With PBE+D3(BJ), we obtain for a 2D form of BiSbTe$_3$ in R3m (1L) a cleavage energy E$_{cl}$ of 0.46 J/m^2. Calculations on the (100) surface of InGaAlAs$_3$ in Imm2 (8.2 Å thin film) with r2SCAN (remark: doubtful: it includes the strain energy of another functional's geometry) yield a surface energy of 0.69 J/m^2. Calculations on the (010) surface of TiNiAl$_4$ in Amm2 (3.9 Å thin film) with LDA yield a work function of 4.10 eV. With PET-OMat-S (machine-learned potential), we obtain for a neutral N-site vacancy (V$_{N}$) (next to 2 Hf and 4 Ti) in HfTi$_4$N$_5$ in C2/m (30-atom supercell, elemental reference states) a formation energy of 3.08 eV. Calculations on Mn$_2$CrO$_4$ in C2/c with r2SCAN yield a largest on-site spin moment of 4.369 μB. With r2SCAN, we obtain for the (110) surface of Cs$_2$SiF$_6$ in Fm-3m (6.3 Å thin film) an E$_{vac}$ − E$_{VBM}$ of 8.11 eV. Calculations on a sheet of WTe2 in Pmn21 (2 layers) with LDA yield a work function of 4.57 eV. Experiment gives WTe2 (Pmn21) a work function of 4.9 eV ((001) face, laser ARPES). Calculations on NbW$_3$ in P4/mmm with PBEsol (remark: doubtful) yield a N(E) within ~0.4 eV of E$_F$ of 0.423 states/eV per atom and a ΔH$_{mix}$ from the Im-3m end members Nb and W of -47.11 meV per atom. Calculations on K$_2$PtH$_4$ in I4/mmm with PBE0@PBE yield a calculated bandgap energy of 4.64 eV. Calculations on a neutral F-site vacancy (V$_{F}$) in PbAlS$_2$F in P4/mmm (cell size N$_{atoms}$ = 30) with PBEsol yield a calculated HOMO-LUMO energy gap ΔE$_{HL}$ of 0.000 eV. With PBEsol, we obtain for TaWO$_4$ in I4$_1$md a formation energy from the elements of -2.34 eV per atom. With PBE, we obtain for AlIn3O6 in R3 a B$_0$ of 163 GPa. Calculations on a neutral Ge interstitial (Ge$_{i}$) in GeSi$_{11}$ in P3m1 (cell size N$_{atoms}$ = 36) with PBE yield a largest displacement of a host atom of 1.451 Å. Calculations on Cd incorporated on the Al sublattice (Cd$_{Al}$) in RuCuAl in F-43m (1 in every 8 substituted) with r2SCAN yield a lattice parameter along the a axis of 5.659 Å, a doped-site bond distance d$_{avg}$, averaged over the 4 nearest neighbours of 2.503 Å and a per-atom volume change ΔV/V$_0$ of 1.593 %. Calculations on the (11-20) surface of ZnSiN$_2$ in P3m1 (6.1 Å thin film) with revPBE+D3(BJ) (remark: doubtful: it includes the strain energy of another functional's geometry) yield a surface energy of 1.60 J/m^2. With HSE06@PBE, we obtain for alpha-quartz GeO$_2$ in P3$_1$21 a calculated smallest direct gap of 5.329 eV. When it is measured, the band gap is 6.6 eV (hexagonal, quartz type). With PBEsol, we obtain for WSiC$_2$ in Pmn2$_1$ a N(E) within ~0.2 eV of E$_F$ of 0.469 states/eV per atom. With PBEsol, we obtain for TiVO$_4$ in I-4m2 a cell volume per atom of 11.0 Å3/atom. Calculations on V substituting for Ti in anatase TiO2 in I41/amd (under +0.75% of biaxial strain in the (001) plane, 10% V) with PBE+U yield a total magnetization of the cell of 1 μB and a largest on-site spin moment of 0.925 μB. With LDA, we obtain for Ni$_3$Al$_4$ in C2/m (remark: doubtful: it includes the strain energy of another functional's geometry) a formation energy from the elements of -0.43 eV per atom. With PBEsol, we obtain for the (11-20) surface of PdTeSe in P3m1 (7.8 Å film) a work function of 4.75 eV. With optB88-vdW, we obtain for the (110) surface of Hf2PtCu in P4/mmm (7.0 Å film) (remark: doubtful: it includes the strain energy of another functional's geometry) a surface energy of 1.84 J/m^2. Calculations on the (11-20) surface of LiNiSSe in P3m1 (5.2 Å thin film) with PBE+rVV10L (remark: doubtful: it includes the strain energy of another functional's geometry) yield a surface energy of 0.74 J/m^2. With r2SCAN, we obtain for Si incorporated on the Al sublattice (Si$_{Al}$) (site 1 of 3) in InAl$_3$N$_4$ in P3m1 (1 in every 12 substituted) a calculated largest eigenvalue gap in the neighborhood of the Fermi level of 1.500 eV and a calculated HOMO-LUMO energy gap ΔE$_{HL}$ of 0.000 eV.